{"formula": "Bi2Ba2LiSb", "sg": "I4mm, No. 107", "xc": "r2SCAN+rVV10", "mean atomic volume [A^3/atom]": 33}
{"formula": "Tl2LiNa2", "sg": "I4/mmm, No. 139", "xc": "r2SCAN meta-GGA", "mean atomic volume [A^3/atom]": 26}
{"formula": "Pd3YbB", "sg": "Pm-3m, No. 221", "xc": "r2SCAN meta-GGA", "mean atomic volume [A^3/atom]": 16, "measured": "volume 13.66 Å³/atom (diffraction)"}
{"formula": "L21 AlCrMn2", "sg": "Fm-3m, No. 225", "xc": "DFT (PBE)", "mean atomic volume [A^3/atom]": 12}
{"formula": "Li3SbO3", "sg": "R3m, No. 160", "xc": "r2SCAN meta-GGA", "mean atomic volume [A^3/atom]": 11}
{"formula": "CsSiPTe", "sg": "C2", "xc": "r2SCAN+rVV10", "mean atomic volume [A^3/atom]": 32}
{"formula": "LiOH·H2O", "sg": "C2/m, No. 12", "xc": "r2SCAN+D4", "mean atomic volume [A^3/atom]": 7, "measured": "volume 7.59 Å³/atom (diffraction)"}
{"formula": "NiCs2I4", "sg": "P4/mmm, No. 123", "xc": "r2SCAN+rVV10", "mean atomic volume [A^3/atom]": 48}
{"formula": "CuC4N3", "sg": "Fdd2, No. 43", "xc": "r2SCAN meta-GGA", "mean atomic volume [A^3/atom]": 22}
{"formula": "CuKH2", "sg": "C2/c, No. 15", "xc": "r2SCAN meta-GGA", "mean atomic volume [A^3/atom]": 16}
{"formula": "Fe3Ge", "sg": "Fm-3m", "xc": "r2SCAN meta-GGA", "mean atomic volume [A^3/atom]": 12, "measured": "Fe3Ge (P63/mmc): volume 12.21 Å³/atom (diffraction)"}
{"formula": "BiKF4", "sg": "P4/mmm, No. 123", "xc": "r2SCAN+rVV10", "mean atomic volume [A^3/atom]": 16}
{"formula": "Cd5Zr2S4Cl10", "sg": "P2", "xc": "HSE06+D3", "mean atomic volume [A^3/atom]": 26}
{"formula": "NaLiSO4", "sg": "Pnma", "xc": "r2SCAN meta-GGA", "mean atomic volume [A^3/atom]": 12, "measured": "NaLiSO4 (P31c): volume 11.83 Å³/atom (296 K, diffraction)"}
{"formula": "AlPtSi", "sg": "Pnma, No. 62", "xc": "DFT (PBE)", "mean atomic volume [A^3/atom]": 17}
{"formula": "Ga4Ba", "sg": "I4/mmm, No. 139", "xc": "r2SCAN meta-GGA", "mean atomic volume [A^3/atom]": 22, "measured": "volume 22.48 Å³/atom (diffraction)"}
{"formula": "M-fergusonite lutetium niobate", "xc": "r2SCAN+rVV10", "mean atomic volume [A^3/atom]": 12}
{"formula": "thorium digermanide", "sg": "Cmmm, No. 65", "xc": "r2SCAN meta-GGA", "mean atomic volume [A^3/atom]": 24}
{"formula": "CaYNiH5", "sg": "P21/m", "xc": "r2SCAN meta-GGA", "mean atomic volume [A^3/atom]": 10}
{"formula": "KH2PO4", "sg": "Fdd2", "xc": "r2SCAN meta-GGA", "mean atomic volume [A^3/atom]": 12, "measured": "volume 11.85 Å³/atom (diffraction)"}
{"formula": "Tl6WO12", "sg": "R-3", "xc": "r2SCAN meta-GGA", "mean atomic volume [A^3/atom]": 14}
{"formula": "Sn2Ac2RaGeO10", "sg": "P4/mmm, No. 123", "xc": "HSE06 hybrid DFT", "mean atomic volume [A^3/atom]": 15}
{"formula": "ScY3S2", "sg": "P4mm, No. 99", "xc": "r2SCAN meta-GGA", "mean atomic volume [A^3/atom]": 24}
{"formula": "Zn3Se2Br2", "sg": "P-4m2", "xc": "r2SCAN+rVV10", "mean atomic volume [A^3/atom]": 25}